First-principles data

compound  symmetry  theory  result  experiment
zirconium orthosilicate  I4₁/amd  HSE06@PBE  calculated band gap 6.89 eV  band gap 7.1 eV (estimate from synchrotron-excited luminescence spectra)
Ge₃Si₃N₈  P6̄  DFT-LDA  electron effective mass 0.37 mₑ  -